Calculations on a (1 1 0)-oriented tetragonal Sc₄AgZn₅ surface (space group P4/mmm) (9.3 Å thick film) with r²SCAN+SOC yield an average DOS within approximately ±0.2 eV of the Fermi level of 0.800 states/eV per atom.
Calculations on a (001) film of HfCoAl₂ (about 13 Å thick, orientation given in the ordered crystal's axes, with gallium in place of the outermost aluminum) with HSE06 yield a vacuum work function of 4.20 eV.
Calculations on rhombohedral Ta₈VN₉ (space group R3m) (dopants far apart) with TPSS yield an average DOS within approximately ±0.4 eV of the Fermi level of 0.065 states/eV per atom.
Calculations on trigonal NbW₄Mo (space group P3m1) with PET-OMAD-S (machine-learned potential) yield a heat of formation of -0.03 eV per atom.
Calculations on a (1 0 0)-oriented tetragonal Pt₇Ga₂Sn surface (space group I4/mmm) (6.1 Å thick film) with PBEsol yield an average DOS within approximately ±0.2 eV of the Fermi level of 0.588 states/eV per atom.
Calculations on a neutral Ir vacancy defect (Vac(Ir)) in tetragonal TiIr₂Cu (space group P4/mmm) (32 atoms per supercell) with r²SCAN+SOC yield an average DOS within approximately ±0.4 eV of the Fermi level of 0.656 states/eV per atom.
Calculations on Fe2PdNi5 (space group Pbam) with r2SCAN yield a heat of formation of -0.11 eV per atom.
Calculations on rhombohedral Pt₃B₂ (space group R3̄c) with HSE06 yield an average DOS within approximately ±0.4 eV of the Fermi level of 0.116 states/eV per atom.
With PBEsol, we obtain for a (0 1 0)-oriented monoclinic Zn₃SeTe₂ surface (space group Cc) (18.8 Å thick film) an electron affinity of 3.80 eV.
Calculations on Ga3B3NAs5 (space group P2) with HSE06 yield a theoretical largest energy gap near the Fermi level of 0.585 eV and a theoretical energy of the lowest unoccupied state relative to the highest occupied state of 0.585 eV.
Calculations on a sheet of orthorhombic SiSe (space group Cmc2₁) (2-layer) with r²SCAN+D3(BJ) yield a theoretical minimum direct energy gap of 0.791 eV.
With r2SCAN, we obtain for trigonal Al₆As₅N (space group P31m) an absorption edge at α = 10 μm⁻¹ of 3.162 eV, a power reflection coefficient at 589 nm of 27.81 %, a refractive index at 589 nm of 3.231, a k (589 nm) of 0.044, a refractive index at 193 nm of 1.781 and a k (193 nm) of 2.726.
With HSE06, we obtain for a (10-11) film of AuAg₄ (approximately 10 Å thick, {733} in cubic notation, with indium replacing the outermost silver) a theoretical band gap of 0.00 eV.
Calculations on the (010) surface of Cd4HgS4Se (space group Imm2) (8.3 Å film) with HISS yield an electron affinity of 4.10 eV.
Calculations on a neutral Sb vacancy (next to 2 Fe and 8 Ti) in Ti10FeSb5 (space group C2) (32-atom cell, from the pure elements) with PBEsol yield a formation energy of 3.10 eV.
Calculations on As incorporated on the O sublattice (As(O)) (6-fold site) in trigonal Ba₃SrNb₂O₉ (space group P3̄m1) (site fraction 1/18) with MACE-MPA-0 (machine-learned potential) yield an energy of substitution of 6.04 eV.
Calculations on monoclinic Zn₂CdHgTeSe₃ (space group Cm) with SevenNet-0+D3(BJ) (machine-learned potential) yield a bulk modulus B0 of 52 GPa.
With HSE06, we obtain for Si incorporated on the Al sublattice (Si(Al)) (next to 2 As and 2 P) in tetragonal InAl₃P₂As₂ (space group P4̄m2) (site fraction 1/12) (remark: doubtful: the k-mesh, or the interpolation on it, may be too coarse) a total magnetization of the cell of 0.500 μB and a largest local spin magnetic moment μ_spin of 0.058 μB.
Calculations on Cr incorporated on the Mn sublattice (Cr(Mn)) in cubic MnNi₃S₄ (space group P4̄3m) (site fraction 1/4) with r²SCAN+rVV10 yield an average DOS within approximately ±0.4 eV of the Fermi level of 0.664 states/eV per atom.
With HSE06, we obtain for a (1 0 0)-oriented tetragonal Ti₆RuFe surface (space group I4/mmm) (10.6 Å thick film) (remark: doubtful: it includes the strain energy of another functional's geometry) a surface energy γ of 2.17 J m-2.
With r2SCAN, we obtain for a (0 1 0)-oriented monoclinic PbCd₃S₄ surface (space group Cm) (10.5 Å thick film) an electron affinity of 3.61 eV.
Calculations on orthorhombic TiIrGe (space group Pnma) with PET-OMat-S (machine-learned potential) yield an atomic volume of 15.5 Å³ per atom.
With BEEF-vdW, we obtain for a neutral Al antisite on the Sc site (Al(Sc)) in tetragonal MgSc₂Al₉ (space group P4/mmm) (48 atoms per supercell) an average DOS within approximately ±0.4 eV of the Fermi level of 0.382 states/eV per atom.
With r2SCAN, we obtain for a neutral Sn vacancy in YAl4Sn (space group F-43m) (48-atom cell) a mean radial displacement of the defect's first coordination shell (positive outward) of -0.013 Å and a largest host-atom relaxation distance of 0.057 Å.
With HSE06, we obtain for a (1 0 0)-oriented orthorhombic Hf₂Ga₂Al surface (space group Fdd2) (4.7 Å thick film) a vacuum work function of 4.11 eV.
Calculations on Cd incorporated on the Li sublattice (Cd(Li)) (site 1 of 2) in wurtz-kesterite Li₂ZnSnS₄ (site fraction 1/8) with HSE06 yield a theoretical largest energy gap near the Fermi level of 2.887 eV and a theoretical energy of the lowest unoccupied state relative to the highest occupied state of 0.000 eV. As measured, undoped Li2ZnSnS4 (Pc) has a band gap of 2.87 eV (powder, diffuse reflectance).
Calculations on a sheet of monoclinic VPdTe₄ (space group Cm) (1-layer-thick film) with HSE06+D3(BJ) yield an average DOS within approximately ±0.2 eV of the Fermi level of 0.219 states/eV per atom, a spin polarization P close to the Fermi level of -28.10 % and a largest local spin magnetic moment μ_spin of 1.627 μB.
Calculations on Ba3Pt7Ga2 (space group C2/m) with MACE-MPA-0 (machine-learned potential) yield an elastic constant C44 of 33.73 GPa, a Poisson's ratio (Voigt–Reuss–Hill average) of 0.325, a longitudinal wave velocity of the polycrystalline aggregate of 3.432 km/s, a transverse acoustic velocity vT in polycrystalline form of 1.749 km/s and a Debye temperature from elastic constants of 211.7 K.
With r²SCAN+SOC, we obtain for a (0 0 1)-oriented tetragonal MgHfSb surface (space group P4/nmm) (14.7 Å thick film) an average DOS within approximately ±0.2 eV of the Fermi level of 0.343 states/eV per atom.
Calculations on tetragonal V₇Cr (space group I4/mmm) with r2SCAN yield an atomic volume of 13.0 Å³ per atom.
Calculations on Li incorporated on the Cu sublattice (Li(Cu)) (next to 6 Co and 6 Cu) in rhombohedral Co₂AgCu₂ (space group R3m) (site fraction 1/14) with BEEF-vdW yield an average DOS within approximately ±0.4 eV of the Fermi level of 0.847 states/eV per atom, a spin polarization P close to the Fermi level of -64.70 %, a total magnetization of the cell of 22.39 μB and a largest local spin magnetic moment μ_spin of 1.712 μB.
Calculations on orthorhombic CdZnSn₂Sb₄ (space group Ama2) with LDA yield an average DOS within approximately ±0.4 eV of the Fermi level of 0.188 states/eV per atom.